DFT results

Cd₇Se₂Te₅ (R3m, #160)
functional: DFT (PBE)
calculated E_g^dir: 0.250 eV
measured: Cd7Se2Te5 (alloy, F-43m): band gap 1.39 eV (film, 295 K, band-edge)

CsCu2I3 (Cmcm)
functional: AM05
calculated E_g^dir: 2.143 eV

ordered GaAs₀.₈Sb₀.₂ (Imm2, #44)
functional: DFT (PBEsol)
remark: doubtful: the gap is so narrow that the bands may be crossed or inverted
calculated E_g^dir: 0.047 eV

NaCl-type SrSe, at 8 gigapascals
functional: SCAN
calculated E_g^dir: 2.936 eV
measured: SrSe (Fm-3m) at ambient pressure: smallest direct gap 4.47 eV (single crystal, optical spectra)

ordered Si₀.₅Ge₀.₅ (P-6m2, #187), (10-10) biaxial strain, ε = -0.5%
functional: HSE06 hybrid DFT
calculated E_g^dir: 0.967 eV

ZnCaNa₂F₆ (P4/mmm, #123)
functional: HSE06@PBE
calculated E_g^dir: 6.885 eV

ordered MoS₁.₅Te₀.₅ (Imm2, #44), uniaxial strain ε = +0.8% along [100]
functional: PBE+D3(BJ)
calculated E_g^dir: 0.619 eV

SiO2 (P6222)
functional: PBEsol+D3
calculated E_g^dir: 5.920 eV
measured: SiO2 (P42/mnm): optical gap 8.75 eV (single crystal, 290 K, optical absorption threshold)

GaScAs₂ (P3m1, #156), at 4 gigapascals
functional: GW (G₀W₀@PBEsol)
calculated E_g^dir: 1.609 eV

hexagonal GaInO₃ (P6₃/mmc, #194)
functional: GW (G₀W₀@PBE)
calculated E_g^dir: 3.123 eV
measured: GaInO3 (β-Ga2O3 type, C2/m): band gap 3.3 eV (approximate)

Al₂LuYO₆ (P2₁/c, #14)
functional: HSE03
calculated E_g^dir: 4.286 eV

zinc-blende GaP (F-43m)
functional: GW (G₀W₀@PBE)
calculated E_g^dir: 2.411 eV
measured: smallest direct gap 2.9 eV (0 K)